Computed values

| compound | space group | case | functional | result | lab value |
|---|---|---|---|---|---|
| NiSi | Pmmn | at 8 GPa | PBE | unit-cell parameter a 2.940 Å; b-axis lattice constant 3.260 Å; length of lattice vector c 4.674 Å; calculated density 6.433 g/cc; ⟨dNN⟩ 2.336 Å; shortest center-to-vertex distance in the Ni coordination polyhedron 2.336 Å | NiSi (B31 (MnP type), Pnma) at ambient pressure: density = 5.86 g/cm³; NiSi (Pmmn): a = 3.021 Å (synchrotron powder XRD, on the paper's own axes) |
| Nb2WCN2 | P3m1 | +1.6% uniaxial strain along [0001] | PBEsol | electronic DOS in a window of about ±0.2 eV centered on the Fermi energy 0.164 states/eV per atom | - |
| Co2Pd3Si10 | I4/mmm | - | r2SCAN+rVV10 | heat of formation -0.28 eV per atom | - |
| ordered CdS0.5Te0.5 | P-4m2 | under biaxial strain of +0.5% in the (110) plane | PET-OMat-S (machine-learned potential) | total energy per atom referenced to zero strain 0.190 meV/atom; mean in-plane stress σ∥ (positive = tensile) 0.199 GPa | - |
| Cd2MgSSe2 | I-4m2 | - | PBE | bulk elastic modulus 47 GPa | - |
| ordered In0.5Ga0.5AlO3 | R3 | - | PBE+D3(BJ) | hole eff. mass (directional harmonic avg.) 1.792 mₑ | - |
| Na4SeSO8 | F222 | -2.4% uniaxial strain along [100] | HSE06+D3(BJ) | computed band gap Eg 5.98 eV | - |
| SnSiC2 | P63mc | - | HSE06@PBE | computed band gap Eg 1.96 eV | - |
| cubic PbTiO3 | - | - | r²SCAN | hole eff. mass (directional harmonic avg.) 0.449 mₑ | - |
| ordered In0.5Al0.5As0.5P0.5 | P3m1 | - | HSE06 | computed Eg^dir 1.419 eV | - |
| ordered NiPtGe0.5Si1.5 | Pm | pressure: 10 GPa | PBEsol | electronic DOS in a window of about ±0.4 eV centered on the Fermi energy 0.265 states/eV per atom | - |
| CdZn3O4 | Amm2 | - | MACE-MPA-0 (machine-learned potential) | bulk elastic modulus 114 GPa | - |
| SnHg2SeTe2 | P-3m1 | - | LDA | electronic DOS in a window of about ±0.2 eV centered on the Fermi energy 0.265 states/eV per atom | - |
| Cu | - | - | MEAM (force field) | bulk elastic modulus 142 GPa | bulk modulus = 137 GPa (300 K) |
| Rb2CoZnF6 | P4/mmm | - | PBE+U | heat of formation -2.73 eV per atom | - |
| Li2PtH4 | I4/mmm | - | LDA | effective mass of electrons 0.34 mₑ | - |